[GFN1-xTB (tight binding)] 3C-SiC: calculated bandgap energy = 1.93 eV [measured: band gap = 2.3 eV (β, sphalerite, 298 K)]
[PBEsol] CuAg(001) surface (#12), 8.6 Å thin film: calculated bandgap energy = 0.00 eV
[LDA] Al4CuAu(110) surface (#67), 4.4 Å thin film: calculated bandgap energy = 0.00 eV
[HSE06] ferroelectric LiNbO3 (R3c): calculated bandgap energy = 4.86 eV [measured: optical gap = 3.9 eV (single crystal)]
[PBE+D3(BJ)] WSTe (#160), isolated sheet, 2L: calculated bandgap energy = 0.20 eV
[PBEsol] Pd (Fm-3m), (001) surface, 13.8 Å film: calculated bandgap energy = 0.00 eV [measured: bulk Pd (Fm-3m): band gap = 0 eV (a metal, no gap)]
[HSE06@PBE] CaSr2F6(11-20) surface (#164), 7.9 Å thin film: calculated bandgap energy = 7.61 eV
[LDA] V4TiSi3(101) surface (#140), 6.3 Å thin film: calculated bandgap energy = 0.00 eV
[r2SCAN] Sn3SiGe2O12 (#3): calculated bandgap energy = 2.95 eV
[SCAN] Au2Al, (110) film, about 9 Å thick, with Hf for the outermost Al: calculated bandgap energy = 0.00 eV
[PBE+D3(BJ)] Bi2Te3 (#166): calculated bandgap energy = 0.24 eV [measured: band gap = 0.13 eV (rhombohedral tetradymite, earlier experiments)]
[r2SCAN] GaLiO2(010) surface (#33), 9.6 Å thin film: calculated bandgap energy = 3.36 eV [measured: bulk GaLiO2 (Pna21): band gap = 5.6 eV (powder, optical band gap)]
[HSE06@PBE] cubic BN: calculated bandgap energy = 5.86 eV [measured: band gap = 6.0 eV (cubic, uncertainty 0.5 eV, X-ray emission spectra)]
[HSE06@PBE] GeSiO4(100) surface (#31), 7.0 Å thin film: calculated bandgap energy = 2.84 eV
[PBEsol] Ti3MoS8 (#65): calculated bandgap energy = 0.00 eV
[HSE06@PBE] monoclinic ZrO2(010) surface (#14), 5.2 Å thin film: calculated bandgap energy = 3.65 eV [measured: bulk ZrO2 (P21/c): band gap = 5.5 eV]
[HSE06@PBE] AsPTe3 (#12), isolated sheet, 2L: calculated bandgap energy = 0.69 eV
[PBE0@PBE] phase III KNO3: calculated bandgap energy = 5.96 eV
[MS2] PdPtSe2S2, isolated sheet: calculated bandgap energy = 1.70 eV
[PBEsol] NaLiTaNbO6 (R3): calculated bandgap energy = 3.16 eV
[PBE0] Na2SiO3 (#36): calculated bandgap energy = 6.27 eV
[PBE] Ga3PAs2 (Imm2), (010) surface, 18.0 Å film: calculated bandgap energy = 0.95 eV
[HSE06] MgCa3O4 (#221): calculated bandgap energy = 4.84 eV
[PBE0@PBE] zabuyelite (Li2CO3) (C2/c): calculated bandgap energy = 8.04 eV [measured: optical gap = 7.5 eV (roughly, between 7.1 and 7.6 eV by the onset's assumed shape, at 295 K, by reflection electron energy loss spectroscopy)]
[HSEsol] SnHfSi2O8 (#119): calculated bandgap energy = 4.21 eV
[HSE06@PBE] 1T-SnSe2 (#164), isolated sheet, 2L: calculated bandgap energy = 1.24 eV [measured: bulk SnSe2 (trigonal, P-3m1): band gap = 0.97 eV (indirect)]
[PBEsol] Mn2HfTa3Sb2 (#6): calculated bandgap energy = 0.00 eV
[HSE06@PBE] ZnMgO2(11-20) surface (#156), 9.8 Å thin film: calculated bandgap energy = 3.86 eV [measured: Mg0.5Zn0.5O (alloy): band gap = 4.5 eV (film)]
[HSE03] ThHfSi2O8 (#119): calculated bandgap energy = 6.20 eV
[GW (G0W0@PBE)] CaSr3Se4 (#221): calculated bandgap energy = 3.44 eV
[GLLB-SC] Cd2SSe (#115): calculated bandgap energy = 1.81 eV
[r2SCAN] hcp Ir(10-10) surface (#194), 14.1 Å thin film: calculated bandgap energy = 0.00 eV [measured: bulk Ir (Fm-3m): band gap = 0 eV (a metal, no gap)]